DFT results

| Compound | Symmetry | Case | Functional | Remark | Result | lab value |
|---|---|---|---|---|---|---|
| monoclinic TeS7 | P21/c, #14 | light: 450, lifetime: 1, gap: HSE06, bands: semilocal, shift: -0.3 | a photovoltaic cell's simulation (drift-diffusion from r2SCAN+rVV10 and HSE06, with an input set by hand) | with an input set by hand | laser power converter efficiency at a wavelength of 450 nm 50.1 %; Voc (450 nm laser) 1.69 V; short-circuit current density Jsc normalized to laser irradiance at 450 nm 347 mA/W; fill factor under 450 nm laser illumination 85 % | - |
| tetragonal La2Mg2Te5 | P42/nmc, #137 | - | r2SCAN meta-GGA | - | net magnetic moment μ 0.0 μ_B/atom | - |
| rhombohedral CaCN2 | R-3m, #166 | - | HSE06 hybrid DFT | - | calculated min. direct gap 5.64 eV | - |
| tetragonal FeTh2N4 | I4/mmm, #139 | (103) face | DFT (PBEsol) | - | γ_surf 1.5 J/m2 | - |
| MgIn2Se4 | I-4 | light: 520, lifetime: 1, gap: HSE06, bands: semilocal | AMSET (on r2SCAN's bands) | - | electron mobility in the cell 168.2 cm²/Vs; hole mobility (μh) of the cell's absorber 15.9 cm²/Vs | - |
| La2Cr2B3 | R-3m | - | r2SCAN meta-GGA | - | maximum local magnetic moment 2.98 μB; spontaneous magnetization 0.00 T; magnitude of the spin polarization at the Fermi level 0.00 %; energy by which FM order is favored over the best competing order -346 meV per magnetic atom | - |
| cubic TiMo2Ga | Fm-3m, #225 | - | r2SCAN meta-GGA | - | maximum local magnetic moment 0.50 μB; spontaneous magnetization 0.31 T; magnitude of the spin polarization at the Fermi level 9 %; energy by which FM order is favored over the best competing order 7.6 meV per magnetic atom | - |
| ReBr2Cl2 | P2/m | - | HSE06+D3 | - | net magnetic moment μ 0.0 μ_B/atom | - |
| rhombohedral Ac3BiTe3 | R3c, #161 | - | HSE06 with spin-orbit coupling | - | calculated band gap Eg 0.7 eV | - |
| orthorhombic Co7Ge | Cmcm, #63 | - | r2SCAN meta-GGA | - | bulk modulus 191 GPa | - |
| perovskite CaTcO3 | - | - | r2SCAN meta-GGA | - | V/N 12 Å³ per atom | volume = 11.53 Å³/atom (4 K, diffraction) |
| monoclinic FePtTe3 | Pc, #7 | - | r2SCAN meta-GGA | - | shear elastic modulus 15 GPa; Young's modulus 38 GPa | - |
| orthorhombic Mo3CrC3 | Pca21, #29 | - | r2SCAN meta-GGA | - | volumetric mass density 8.35 g/cm^3; ΔE vs. competing phases 91 meV per atom; cohesive energy 6.22 eV per atom; DOS at EF 0.42 per eV per atom | - |
| tetragonal LaAl3N4 | I-42m, #121 | - | r2SCAN meta-GGA | - | V/N 13 Å³ per atom | - |
| trigonal Ta4WFe | P-3m1, #164 | - | r2SCAN meta-GGA | - | volumetric mass density 16.14 g/cm^3; cohesive energy 7.32 eV per atom; DOS at EF 0.901 per eV per atom | - |
| monoclinic Lu2SnO4 | P21/c, #14 | - | r2SCAN+rVV10 | - | V/N 14 Å³ per atom | - |